PBEsol run on ZrHfN2O (#107) (remark: doubtful) finished: mean electron effective mass = 0.32 electron masses
r2SCAN+D3(BJ) run on HfCs2Cl2I4 (#12) finished: hole mass (harmonic mean over directions) = 1.402 m_e, highest zone-centre vibration of the computed cell = 294.4 cm⁻¹
PBEsol run on HfNi6Ga (P4/mmm) (remark: without LO-TO splitting) finished: highest zone-center phonon frequency = 269 cm⁻¹
MACE-MPA-0 (machine-learned potential) run on B2 PdMn, biaxial ε∥ = +2.4%, (001) plane (remark: not the ground state; without LO-TO splitting) finished: highest zone-center phonon frequency = 182 cm⁻¹
PET-OMat-S+D3(BJ) (machine-learned potential) run on ZnMg4O5 (#139), biaxial ε∥ = -1.2%, (001) plane finished: mean lattice thermal conductivity at 300 K = 22.32 W/(m K), lattice thermal conductivity across the c axis at 300 K = 25.98 W/(m K), mean lattice thermal conductivity at 300 K with a single isotope of each element = 23.53 W/(m K)
HSE06 run on Zn4HgS2Se3 (#160) finished: lowest optical phonon at the zone centre (negative if imaginary) = 28.19 cm⁻¹
r2SCAN run on rock salt barium oxide (#225), under +3% shear between [001] and [110] finished: calculated band gap = 2.37 eV [observed: unstrained BaO (Fm-3m): band gap 3.8 eV]
r2SCAN run on Ga4PAs3 (Amm2) finished: lowest optical phonon at the zone centre (negative if imaginary) = 65.38 cm⁻¹, mean lattice thermal conductivity at 300 K = 36.51 W/(m K), mean lattice thermal conductivity at 300 K with a single isotope of each element = 37.28 W/(m K)
PET-MAD-S 1.6 (machine-learned potential) run on LuSc3In4 (I4/mmm) finished: volume = 22.9 Å³ per atom
r2SCAN+D3(BJ) run on Bi2OS2 (#129), biaxial ε∥ = -3%, (110) plane finished: volume = 20.6 Å³ per atom
HSE06 run on HfScSbO6 (#149) finished: calculated band gap = 4.84 eV
WC run on SnAlRe (#107) (remark: doubtful: the gap is so narrow that the bands may be inverted) finished: mean electron effective mass = 0.39 electron masses
rVV10 run on AuGeSeS2 (#12) finished: mean distance from Au to its 4 nearest neighbours = 2.551 Å
r2SCAN run on Zr2GeN (#194) (remark: without LO-TO splitting) finished: highest zone-center phonon frequency = 510 cm⁻¹
SOGGA11 run on AuIn2 (Fm-3m), +1.5% uniaxial strain along [110] finished: volume = 24.1 Å³ per atom [observed: unstrained AuIn2 (Fm-3m): volume 22.91 Å³/atom (diffraction)]
r2SCAN run on In3Al2P3Sb2 (R3m), on the lattice of In3Al2As3Sb2 (remark: without LO-TO splitting) finished: highest zone-center phonon frequency = 400 cm⁻¹
MACE-MPA-0+D3(BJ) (machine-learned potential) run on BaS3 (P-421m), +1.5% biaxial strain in the (001) plane finished: energy relative to the unstrained cell = 2.735 meV/atom, mean in-plane stress, positive in tension = 1.143 GPa
PBEsol run on SrLaS2F (P4/nmm) finished: formation energy = -2.65 eV per atom
TPSS run on CsRbPb2STe2 (Cm) finished: volume = 44.8 Å³ per atom
HSE06 run on Co2RhTi3 (#123) finished: density of states within about 0.2 eV of the Fermi level = 0.462 states/eV per atom, spin polarisation near the Fermi level = 53.83 %, largest spin moment on one atom = 1.817 μB
r2SCAN run on GaIrTiSr (#216) finished: formation energy = -0.18 eV per atom
evGW0@r2SCAN run on CuScSe2 (#113) finished: calculated band gap = 1.73 eV
r2SCAN+D3(BJ) run on orthorhombic silicon diselenide (#72), pressurized to 0.5 GPa (remark: without LO-TO splitting) finished: highest zone-center phonon frequency = 509 cm⁻¹ [observed: SiSe2 (bulk chain structure of edge-sharing tetrahedra, Ibam) at ambient pressure: highest zone-centre phonon 515 cm⁻¹ (Raman)]
HISS run on Sn2InPd3 (#65) finished: volume = 20.1 Å³ per atom